DFT results

| Crystal | Symmetry | Case | expt. | Theory | Atomic volume [A^3/atom] |
|---|---|---|---|---|---|
| CaWO4 | I41/a | +0.75% biaxial strain in the (001) plane | unstrained CaWO4 (I41/a): volume = 13.02 Å³/atom (298 K, diffraction) | r2SCAN | 13 |
| Sn2Si | C2/m | - | - | r2SCAN | 29 |